Nb3CN2 in C2/m, #12, under uniaxial strain of +1.2% in the [001] direction
functional: r2SCAN
atomic volume: 11 Å³ per atom

HfCoSi in F-43m, #216, ε_biax = -1.5% in the (110) plane
functional: PBEsol
net magnetic moment μ: 0.2 μB per atom

CoNiSi4 in P4/mmm, #123, -2.25% uniaxial deformation along [100], cell otherwise fixed
functional: PBE
mean density of states in a window of roughly ±0.2 eV centred on EF: 0.190 states/eV per atom
strain energy: 6.174 meV/atom
σ (uniaxial, tension positive): -6.638 GPa

MgCd2SSe2 in Imm2, #44
functional: HSE03
computed lowest direct bandgap: 1.965 eV

CdPSe3, sheet, isotropic in-plane strain of +1%
functional: HSE06@PBE
computed band gap: 2.3 eV

Ag10Cu2Sn3Sb in Pm, #6, under uniaxial strain of +1.6% in the [010] direction
functional: r2SCAN
longest center-to-vertex distance in the Sn coordination polyhedron: 3.057 Å
mean strain normal to the load axis: -0.636 %

AuPdSn2 in P-3m1, #164
functional: PET-MAD-S 1.6 (machine-learned potential)
atomic volume: 21 Å³ per atom

ordered Ga0.5Al0.5P0.5Sb0.5 in P3m1, #156, with the lattice vectors of GaAlAsSb
functional: PET-MAD-S 1.6 (machine-learned potential)
VRH shear modulus G: 32.70 GPa
Young's modulus (Voigt–Reuss–Hill average): 79.60 GPa
elastic stiffness c11: 88.61 GPa
elastic stiffness c12: 26.88 GPa
elastic stiffness c13: 18.54 GPa
elastic stiffness c33: 118.9 GPa

ScNbMo2Fe2 in Imm2, #44
functional: PW91
computed band gap: 0.0 eV

4H-silicon carbide
functional: GW (G₀W₀@PBEsol)
computed lowest direct bandgap: 4.325 eV
expt.: SiC (cubic, F-43m): smallest direct gap 6.0 eV (300 K)

PdFe in Pm-3m, #221
functional: MS2
remark: not the ground state
net magnetic moment μ: 1.7 μB per atom
expt.: PdFe (disordered fcc, Fm-3m): saturation moment per atom 1.5 μB (298 K, atomically disordered)

BaPbGe2O6 in P4/mmm
functional: MACE-MPA-0 (machine-learned potential)
remark: without LO-TO splitting
highest-frequency Γ mode without LO–TO splitting: 530 cm⁻¹

WGeSi in Cmcm, #63
functional: LAK
atomic volume: 14 Å³ per atom

InGa2AlO6 in R3
functional: LDA
effective mass of electrons: 0.25 m₀

Hf3NbO8 in Amm2, #38
functional: PBEsol
remark: doubtful: a missing or small moment may come from starting with too little spin, or none
computed band gap: 0.0 eV

Ti2V3MoN6 in P3m1, #156
functional: PBE
a: 2.945 Å
cell parameter along the c axis: 14.75 Å
crystal density: 6.421 g/cc
⟨dNN⟩: 2.080 Å
shortest V–neighbor distance in the first coordination shell: 2.032 Å
longest center-to-vertex distance in the V coordination polyhedron: 2.111 Å

ordered Sn0.5Si1.5GeC in Amm2, #38
functional: r2SCAN
mean density of states in a window of roughly ±0.2 eV centred on EF: 0.194 states/eV per atom

AlScO3 in Pm-3m, #221
functional: LDA
atomic volume: 9 Å³ per atom
expt.: AlScO3 (Pnma): volume 9.30 Å³/atom (283 K, diffraction)

zinc blende aluminum phosphide in F-43m, #216
functional: LDA
a: 5.443 Å
crystal density: 2.387 g/cc
⟨dNN⟩: 2.357 Å
expt.: a = 5.451 Å (sphalerite, 298 K), density 2.38 g/cm³ (zincblende)

InGaZnO4 in R3m, +2% biaxial strain in the (0001) plane
functional: PBEsol
(0001) out-of-plane strain: -1.961 %

HfZrO4 in Pmmn, +1.5% biaxial strain in the (001) plane, other dimensions held
functional: PBEsol
strain energy: 8.693 meV/atom
average of the two in-plane principal stresses (tension taken as positive): 8.731 GPa

Si2N2O in Cmc21, +2.4% biaxial strain in the (010) plane
functional: LDA
computed band gap: 4.5 eV

GeSSe, sheet
functional: PBEsol
lowest q = 0 optical phonon frequency ν_opt (minus sign if imaginary): 134.0 cm⁻¹

MoAl2 in I4/mmm, #139
functional: revPBE
mean density of states in a window of roughly ±0.2 eV centred on EF: 0.901 states/eV per atom
average band velocity magnitude at EF: 3.063 10⁵ m/s